K2NiFe(CN)6 in Fm-3m was studied in r²SCAN, where its computed electronic band gap equals 3.17 eV. ordered Cs$_{0.5}$K$_{0.5}$AgTe in P-3m1 was studied in r2SCAN+rVV10, where its computed electronic band gap equals 0.99 eV. Within r²SCAN, NiFeGe in Cmcm is found to have a computed electronic band gap of 0.00 eV. Within HSE06, dirubidium pentafluoroaluminate in P4/mmm is found to have a computed electronic band gap of 8.45 eV. Within DD-r2SCANH with spin-orbit coupling, CsIO3 in R3m is found to have a computed electronic band gap of 5.18 eV. Experimentally, it has a band gap of 4.2 eV (powder). α-dirubidium telluride was studied in HSE06, where its computed electronic band gap equals 2.60 eV. Measurements on Rb2Te (phase not stated) find a band gap of 3.3 eV. Within HSE06, ordered Cs$_{0.5}$Li$_{0.5}$F in C2/c is found to have a computed electronic band gap of 8.72 eV. permanganate of potash in I4$_1$/a was studied in DD-RSH-CAM, where its computed electronic band gap equals 5.48 eV. WCoN$_2$ in P6$_3$/mmc was studied in HSE06, where its computed electronic band gap equals 0.63 eV. caesium metaphosphate in Pnma was studied in r2SCAN+rVV10, where its computed electronic band gap equals 5.64 eV. AuTlSe$_2$ in P4/mbm was studied in HSEsol, where its computed electronic band gap equals 0.00 eV. Zn$_4$LiP$_3$ in I-4m2 was studied in HSE06, where its computed electronic band gap equals 0.98 eV. Within HSE06, SnGa$_2$TeSe$_2$ in P3m1 is found to have a computed electronic band gap of 0.87 eV. FeTa2Se6 in Cmcm was studied in HSE06, where its computed electronic band gap equals 1.52 eV. rock-salt rubidium fluoride in Fm-3m was studied in HSE06, where its computed electronic band gap equals 7.64 eV. When it is measured, the band gap is 10.3 eV (rock salt, mostly low-temperature values). Bi2IBr in C2/m was studied in HSE06, where its computed electronic band gap equals 0.91 eV. As measured, BiBr0.5I0.5 (alloy, C2/m) has a band gap of 0.1 eV (77 K, laser ARPES on cleaved). Within HSE06, PdTl$_2$Se$_2$ in Immm is found to have a computed electronic band gap of 0.08 eV. Within HSE06, sodium iodate in Pnma is found to have a computed electronic band gap of 5.07 eV. Within r²SCAN, spinel Ni$_2$CuS$_4$ is found to have a computed electronic band gap of 0.00 eV. Within HSE06, KSiBO$_4$ in R3 is found to have a computed electronic band gap of 7.15 eV. BaTlPO$_4$ in Pnma was studied in HSEsol, where its computed electronic band gap equals 3.98 eV. Within PBE, VFe$_2$AgO$_6$ in I2$_1$2$_1$2$_1$ is found to have a computed electronic band gap of 0.48 eV. Within DD-r2SCANH with spin-orbit coupling, WAlLuO$_6$ in P312 is found to have a computed electronic band gap of 5.45 eV. AgLiRb$_4$O$_4$ in C2/m was studied in HSE06, where its computed electronic band gap equals 2.89 eV. Cs4BaMnTe4 in I-4 was studied in PBE, where its computed electronic band gap equals 1.80 eV. Within GW (G₀W₀@r2SCAN), AlLuCl$_6$ in R3 (start: r²SCAN) is found to have a computed electronic band gap of 7.93 eV. GdTeCl in Pmmn was studied in r2SCAN+rVV10, where its computed electronic band gap equals 1.57 eV. Ga$_4$Co$_2$Th$_3$Ge$_3$ in Cmmm was studied in r²SCAN, where its computed electronic band gap equals 0.00 eV. Within r2SCAN+rVV10, ordered Rb$_{0.75}$Li$_{0.25}$BeAs in Cm is found to have a computed electronic band gap of 1.81 eV. Within r²SCAN, Fe$_4$Ni$_{11}$S$_{16}$ in P-3m1 is found to have a computed electronic band gap of 0.00 eV. Fr2CsTe2 in R-3m was studied in HSE06, where its computed electronic band gap equals 1.81 eV. dolomite CaMg(CO3)2 in R-3 was studied in an optimally tuned hybrid, where its computed electronic band gap equals 9.38 eV.